DFT results

| compound | symmetry | case | theory | remark | result | measured |
|---|---|---|---|---|---|---|
| Mo2S3Se | P2_1/m, #11 | 2D slab, 1 layer | rev-vdW-DF2 | doubtful | electron affinity 4.50 eV | - |
| Be4CuZn | F-43m | Pt substituting for Cu, 12.5% Pt | PBE | - | lattice constant a 6.110 Å; mean distance from the doped site to its 16 nearest neighbours 2.572 Å; change in volume per atom 0.667 % | - |
| Al2Lu2GeSi(100) surface | Imm2, #44 | 7.9 Å film | RPBE+D3 | - | work function 3.53 eV | - |
| AlGa2ScO6 | R3, #146 | Zn-for-Ga substitution (site 2 of 2), 1 in 8 | PBE | - | substitution energy 2.90 eV | - |
| SiO2(010) surface | Cc, #9 | 13.2 Å film | LDA | - | calculated smallest direct gap 1.615 eV | bulk SiO2 (P42/mnm): optical gap 8.75 eV (single crystal, 290 K, optical absorption threshold) |
| TiP-type ZrAs | - | neutral As-on-Zr antisite defect, 32-atom cell | PBE | - | mean outward shift of the defect site's first shell of neighbours -0.014 Å; largest shift of a host atom 0.123 Å | - |
| WMoTe2Se2 | Pm | - | PET-OMAD-S+D3(BJ) (machine-learned potential) | - | bulk modulus 69 GPa | - |
| hexagonal Y2O2S(11-20) surface | P-3m1, #164 | 5.7 Å film | MACE-MPA-0 (machine-learned potential) | - | surface energy 1.17 J/m2 | - |
| NiBNBi | P4/nmm, #129 | 2D slab, 1 layer | PBE+D3(BJ) | - | work function 3.41 eV | - |
| Ni2PtTiSi4 | Pm, #6 | - | PBE | - | density of states within about 0.4 eV of the Fermi level 0.563 states/eV per atom | - |
| TaMoC2 | Imm2 | (100) surface, 4.4 Å film | r²SCAN | doubtful: it includes the strain energy of another functional's geometry | surface energy 3.15 J/m2 | - |
| Bi8TeSe5 | P2/m, #10 | - | GFN1-xTB (tight binding) | - | volume 28.1 Å³/atom | - |
| δ-WN(11-20) surface | P-6m2, #187 | 8.5 Å film | PBE | - | work function 4.52 eV | WN (phase not stated): work function 5 eV (capacitor top electrode material) |
| NaCl-type LaTe(001) surface | - | 9.7 Å film | RPBE | doubtful: it includes the strain energy of another functional's geometry | surface energy 0.25 J/m2 | - |
| manganosite (MnO) | - | (001) facet, 13.0 Å film | PET-OMat-S (machine-learned potential) | not the ground state | surface energy 0.54 J/m2 | - |
| NbGeSb(100) surface | P4/nmm, #129 | 9.2 Å film | PBE | - | calculated band gap 0.00 eV | - |